First-principles data

NbWHf2O8 [Pm] by DFT-PBEsol => average distance from the Hf site to its 6 nearest neighbors 2.064 angstrom
ordered Ga$_{0.2}$Al$_{0.8}$As [No. 44] by HSE06@PBE => computed E$_g$ (direct) 2.111 eV
InGa$_3$P$_2$Sb$_2$ [No. 160] by PET-MAD-S 1.6 (machine-learned potential) => enthalpy of formation -0.29 eV per atom
Cs$_4$RuPtF$_{12}$ [No. 164] by HSE06+D3(BJ) => computed energy band gap 0.00 eV
Ba$_2$SrSn$_3$O$_9$ [No. 123], (001) plane strained biaxially by +3% by DFT-PBEsol => strain along the (001) plane normal -1.546 %
TiTaC$_2$ [No. 123] by DFT (r2SCAN) => elastic stiffness constant C$_{13}$ 138.9 GPa, elastic stiffness constant C$_{33}$ 635.9 GPa, elastic stiffness constant C$_{44}$ 202.7 GPa, ν$_H$ 0.208, polycrystalline longitudinal sound velocity 7.800 km s⁻¹, S-wave velocity of the polycrystalline material 4.734 km s⁻¹
ordered Sn$_{0.25}$Ge$_{0.75}$Se [No. 6], (001) plane strained biaxially by +1.5% by rev-vdW-DF2 => atomic volume 25.1 Å^3/atom
ZrSi$_4$N$_5$ [No. 166] by DFT-PBE => volumetric mass density 4.343 g cm⁻³, average nearest-neighbor distance ⟨d$_{NN}$⟩ 1.957 angstrom, lattice parameter a 2.865 angstrom, c-axis length 44.15 angstrom, average distance from the Si site to its 6 nearest neighbors 2.187 angstrom
β-tridymite SiO2 [P63/mmc] by mBJ => computed energy band gap 8.85 eV; vs measured: SiO2 (quartz, P3121): band gap = 9.0 eV (approximate)
ScAuGe [No. 186] by DFT-PBEsol => lattice parameter a 4.310 angstrom, c-axis length 6.785 angstrom, volumetric mass density 9.570 g cm⁻³, average nearest-neighbor distance ⟨d$_{NN}$⟩ 2.659 angstrom; vs measured: a = 4.308, c = 6.846 Å (X-ray diffraction)
Mg$_2$Cd$_2$Se$_3$Te [No. 156] by DFT (r2SCAN) => atomic volume 29.3 Å^3/atom
ordered Ge$_{0.5}$Si$_{2.5}$N$_4$ [No. 6], (001) plane strained biaxially by -1% by DFT-PBEsol => mean in-plane stress (negative in compression) -4.504 GPa
InGa$_3$TeSe$_3$ [No. 156], biaxially strained by +3% in the (0001) plane, cell otherwise fixed by hybrid DFT (HSE06) (remark: doubtful: the step to a band edge, which was taken from another method's bands, may not hold here) => computed E$_g$ (direct) 0.514 eV
PbGeO$_3$ [No. 8], +1% [100] uniaxial strain by DFT (LDA) => lattice parameter a 13.75 angstrom, b 2.959 angstrom, c-axis length 7.233 angstrom, volumetric mass density 7.550 g cm⁻³, average nearest-neighbor distance ⟨d$_{NN}$⟩ 1.910 angstrom, distance from oxygen to the closest atom in its first coordination shell 1.739 angstrom; vs measured: unstrained PbGeO3 (phase not stated): density = 6.54 g/cm³ (single crystal)
RbMnCrF$_6$ [No. 74] by PBE+U => enthalpy of formation -3.07 eV per atom
β-Si$_3$N$_4$ by hybrid DFT (HSE06) => computed E$_g$ (direct) 6.004 eV; vs measured: Si3N4 (cubic spinel, Fd-3m): band gap = 4.8 eV (powder, soft X-ray absorption and emission spectroscopy)